Simulation summary

| crystal | symmetry | theory | remark | result | measured |
|---|---|---|---|---|---|
| MgAgCu2 | P4/mmm | SCAN | - | average volume per atom 14 Å³/atom | - |
| TaGeSb | P4/nmm | r²SCAN | - | e-ph resistivity at 300 K (I ∥ ab) 40.01 μΩ·cm; c-axis resistivity due to electron-phonon scattering at 300 K 74.28 μΩ·cm; λ_ep 0.265; mean free path of electrons at 300 K 7.994 nm | - |
| Zr3AgZn2 | P4/mmm | PET-MAD-S 1.6 (machine-learned potential) | - | compression modulus 106 GPa | - |
| ZnGa2SiN4 | I-42m | GGA-PBEsol | - | formation energy from the elements -0.7 eV/atom | - |
| TaMo5Pt2 | P-4m2 | r²SCAN | - | formation energy from the elements -0.2 eV/atom | - |
| MgAl2Ge2 | P-3m1 | mTASK | - | theoretical band gap 0.4 eV | - |
| alpha-manganese(II) selenide | Fm-3m | HSE | not the ground state | average volume per atom 21 Å³/atom | volume = 20.66 Å³/atom (diffraction) |
| ordered Zr0.5Ti0.5C | P-3m1 | PET-OMat-S (machine-learned potential) | - | Voigt–Reuss–Hill shear modulus 140.0 GPa; Young's modulus (Voigt–Reuss–Hill average) 349.1 GPa; elastic stiffness coefficient c11 416.5 GPa; elastic stiffness coefficient c12 137.9 GPa; elastic stiffness coefficient c13 153.1 GPa; elastic stiffness coefficient c33 351.5 GPa | - |